germanium oxide [Pbca] by DFT (r2SCAN) => volume per atom 10 Å^3/atom [measured: GeO2 (P42/mnm): volume 9.26 Å³/atom (diffraction)]